cubic zinc telluride(1 1 0) in F-43m (10.7 Å film) was studied in HSE06@PBE, where its electron affinity χ equals 3.07 eV. In the lab, ZnTe (cubic, F-43m) shows an electron affinity of 3.53 eV (298 K).
ilmenite cadmium titanate in R-3 was studied in PET-OMat-S (machine-learned potential), where its average volume per atom equals 12.3 A^3/atom. Experiment gives it a volume of 11.85 Å³/atom (diffraction).